Simulation summary

Task: estimate the HSE result for the (010) face of InAgMgSe3 [Cm, #8] (8.5-Å-thick slab).
Answer: theoretical band gap Eg 2.40 eV

Task: estimate the HSE result for the (100) face of Sn2InMg7 [I4/mmm, #139] (7.2-Å-thick slab).
Answer: theoretical band gap Eg 0.00 eV

Experiment gives bulk CeO2 (fluorite, Fm-3m) a band gap of 3.23 eV (diffuse reflectance).
Task: estimate the HSEsol result for the (111) face of ceria (CeO2) (6.2-Å-thick slab).
Answer: theoretical band gap Eg 3.53 eV

Task: estimate the mBEEF result for PbGe2Br6 [C2/m, #12].
Answer: theoretical band gap Eg 2.73 eV

Q: What does CAM-B3LYP give for Al2CuAuTe4 [C2, #5]?
A: The theoretical band gap Eg is 4.30 eV.

In the lab, Ni4YbAs2 (P42/mnm) shows a band gap of 0 eV (a metal, no gap).
Task: estimate the HSE result for Ni4YbAs2 [P4_2/mnm, #136].
Answer: theoretical band gap Eg 0.00 eV

Task: estimate the HSE result for the (100) face of V7Ge [I4/mmm, #139] (4.2-Å-thick slab).
Answer: theoretical band gap Eg 0.00 eV

Q: What does r²SCAN give for the (100) surface of Fe5O8 [C2/m] (4.8 Å film)?
A: The theoretical band gap Eg is 0.00 eV.

Q: What does PBE0 give for SnAg4Mg2GeSe8 [C2, #5]?
A: The theoretical band gap Eg is 2.11 eV.

Q: What does r²SCAN give for the (110) surface of FrCdI3 [C2/m] (17.4 Å film)?
A: The theoretical band gap Eg is 3.40 eV.

Task: estimate the HSE result for the (010) face of VLiRb2S4 [Fddd, #70] (9.8-Å-thick slab).
Answer: theoretical band gap Eg 1.89 eV

Task: estimate the GGA-PBEsol result for a (100) thin film of Al3ZnBa (thickness ~13 Å, Mg replacing the outermost Zn atoms).
Answer: theoretical band gap Eg 0.00 eV

Q: What does DFT-LDA give for PdCoLaSb2 [P4/nmm, #129]?
A: The theoretical band gap Eg is 0.00 eV.

Q: What does HSE give for ordered MgSe0.75S0.25 [P-43m, #215]?
A: The theoretical band gap Eg is 3.73 eV.

Task: estimate the HSE result for the (11-20) face of ordered Sr0.25Ca0.75Cu [P3m1, #156] (10.4-Å-thick slab).
Answer: theoretical band gap Eg 0.00 eV

Q: What does HSE give for a 2D form of PbFCl-type PbFI (number of layers: 2)?
A: The theoretical band gap Eg is 2.95 eV.

Q: What does PBEsol+D3 give for Li2PbI4 [P-1]?
A: The theoretical band gap Eg is 2.23 eV.

Task: estimate the GW (G0W0@PBE) result for the (010) face of InYSe3 [P2_1/m, #11] (8.3-Å-thick slab).
Answer: theoretical band gap Eg 3.25 eV

Q: What does HSE give for the (010) face of RbFr4Br5 [Immm, #71] (10.9-Å-thick slab)?
A: The theoretical band gap Eg is 4.94 eV.

Task: estimate the HSEsol result for the (010) face of TiScLa2O6 [P2_1/c, #14] (11.3-Å-thick slab).
Answer: theoretical band gap Eg 1.98 eV

Task: estimate the HISS result for a (10-10) thin film of Ga2VZr6 (about 13 Å thick, orientation given in the ordered crystal's axes, with indium in place of the outermost gallium).
Answer: theoretical band gap Eg 0.00 eV

Task: estimate the GGA-PBEsol result for CuHg2GaTe2S2 [C2].
Answer: theoretical band gap Eg 0.00 eV

Task: estimate the HSEsol result for a (100) thin film of Ag3Au2 (thickness ~10 Å, Cd replacing the outermost Ag atoms).
Answer: theoretical band gap Eg 0.00 eV

Q: What does DD-r2SCANH give for Zn6Te5S [P31m]?
A: The theoretical band gap Eg is 2.21 eV.